First-principles data

| Formula | Symmetry | Case | Theory | Remark | top zone-centre optical mode [cm^-1] | expt. |
|---|---|---|---|---|---|---|
| KGaSe2 | I4/mcm, #140 | - | PBEsol | without LO-TO splitting | 271 | - |
| PbSi2CGe2 | Imm2, #44 | - | r2SCAN | without LO-TO splitting | 924 | - |
| W2CuPd3 | Pmm2, #25 | - | r2SCAN | without LO-TO splitting | 224 | - |
| Bi4O4TeS | Cmmm | - | r2SCAN | without LO-TO splitting | 468 | - |
| L10 NiFe | - | uniaxial [100] strain of -1.5% | EAM (force field) | without LO-TO splitting | 504 | - |
| Zn4SnSSe4 | R3m, #160 | - | r2SCAN | without LO-TO splitting | 224 | - |
| KNa2Sb | Fm-3m, #225 | -1.6% (001) biaxial strain | PBEsol | without LO-TO splitting | 152 | - |
| Na2CdI4 | I-42m, #121 | - | r2SCAN | without LO-TO splitting | 155 | - |
| CsKSb2SSe3 | P1, #1 | biaxially strained by -2.25% in the (001) plane, cell otherwise fixed | r2SCAN | without LO-TO splitting | 323 | - |
| Re3Ag | Cmmm, #65 | - | PBEsol | without LO-TO splitting | 189 | - |
| inverse Heusler Mn2RuSn | - | - | r2SCAN | without LO-TO splitting | 237 | - |
| Ba2MnZn2As2O2 | I4/mmm | - | r2SCAN | without LO-TO splitting | 394 | - |
| SnFCl | P4/nmm, #129 | - | PET-OMat-S (machine-learned potential) | without LO-TO splitting | 275 | - |
| cadmium oxide | I4/m, #87 | - | r2SCAN | without LO-TO splitting | 555 | CdO (rocksalt, Fm-3m): highest zone-centre phonon = 262 cm⁻¹ (infrared measurements) |
| Zr4GaN3 | Pm-3m, #221 | - | HSE06 | without LO-TO splitting | 425 | - |
| Y2ScRh3Ni3In3 | Imm2 | +0.5% biaxial strain in the (010) plane | PET-OMAD-S (machine-learned potential) | without LO-TO splitting | 233 | - |